Br9 Cs3 Pb2 Sn1 in P-3m1 by vdW-DF-C09 → atomic volume 38.8 Å3/atom
Cd2 Mg2 S1 Se3 in Cm by DFT-PBEsol → atomic volume 26.2 Å3/atom
zinc-blende GaP in F-43m by DFT-PBE → atomic volume 20.9 Å3/atom; vs observed: volume = 20.24 Å³/atom (diffraction)
B5 N2 P3 in Imm2 by DFT-PBE → atomic volume 9.3 Å3/atom
Ba1 Ge1 Pt1 in P213 by DFT-PBE → atomic volume 26.8 Å3/atom; vs observed: volume = 25.59 Å³/atom (diffraction)
C1 Hf4 N4 Zr1 in Imm2 by rev-vdW-DF2 → atomic volume 11.8 Å3/atom
Mo2 S3 Se1 in Cm by PBE+D3(BJ) → atomic volume 17.9 Å3/atom
Mo1 W1 in Amm2 by DFT-PBEsol → atomic volume 15.5 Å3/atom
B1 Rb1 Se3 in P21/c by DFT (LDA) → atomic volume 25.1 Å3/atom; vs observed: volume = 26.77 Å³/atom (diffraction)
C in Fmmm by rev-vdW-DF2 → atomic volume 8.8 Å3/atom; vs observed: volume = 8.74 Å³/atom (diffraction)
TiPtSi in Pnma by DFT-PBEsol → atomic volume 14.5 Å3/atom
VCo2Sn in Fm-3m by DFT-PBEsol → atomic volume 13.1 Å3/atom; vs observed: volume = 13.46 Å³/atom (diffraction)
NiIrSi2 in Pmn21 by DFT-PBEsol → atomic volume 13.1 Å3/atom
O4 Si1 Zr1 in I41/amd by DFT-PBE → atomic volume 11.2 Å3/atom; vs observed: volume = 10.91 Å³/atom (diffraction)
Al5 As4 P1 in R3m by MACE-MPA-0 (machine-learned potential) → atomic volume 22.8 Å3/atom
Al4 La1 O12 Y3 in Im-3m by MACE-MPA-0+D3(BJ) (machine-learned potential) → atomic volume 10.2 Å3/atom
cubic BN by SCAN → atomic volume 5.9 Å3/atom; vs observed: volume = 5.91 Å³/atom (diffraction)
F3 Lu1 in P-3c1 by DFT-PBEsol → atomic volume 10.9 Å3/atom
orthorhombic MnCoSi in Pnma by DFT-PBE → atomic volume 11.9 Å3/atom; vs observed: volume = 12.34 Å³/atom (diffraction)
ZnSiN2 in R3m by SevenNet-l3i5+D3(BJ) (machine-learned potential) → atomic volume 10.5 Å3/atom
Sc2PdPtSb2 in P-4m2 by DFT-r2SCAN → atomic volume 21.3 Å3/atom
Li1 S1 Sb1 Se1 in Cc by DFT-PBEsol → atomic volume 21.4 Å3/atom
Bi4 Cd1 O12 Zn1 in Pm by DFT-PBE → atomic volume 14.5 Å3/atom
MnP-type RhGe by PET-OMat-S (machine-learned potential) → atomic volume 15.5 Å3/atom; vs observed: volume = 15.01 Å³/atom (diffraction)
Cs2Ag2TiTe4 in P42/mcm by DFT-r2SCAN → atomic volume 36.5 Å3/atom
Co2 Fe1 Mn1 in P4/mmm by MACE-MPA-0 (machine-learned potential) → atomic volume 11.7 Å3/atom
LaLuY2O6 in Pm by DFT-PBEsol → atomic volume 13.8 Å3/atom
GaAlO3 in Cm by DFT-PBE → atomic volume 10.3 Å3/atom
orthorhombic GeS by rev-vdW-DF2 → atomic volume 20.9 Å3/atom; vs observed: volume = 20.54 Å³/atom (diffraction)
Ge1 Sb2 Te4 in R-3m by DFT-PBEsol → atomic volume 28.8 Å3/atom
Ge1 Sb1 Ti1 in P4/nmm by DFT-PBEsol → atomic volume 18.3 Å3/atom; vs observed: volume = 18.76 Å³/atom (295 K, diffraction)
MgCl2 in Pmma by rev-vdW-DF2 → atomic volume 22.7 Å3/atom; vs observed: MgCl2 (P-3m1): volume = 22.68 Å³/atom (diffraction)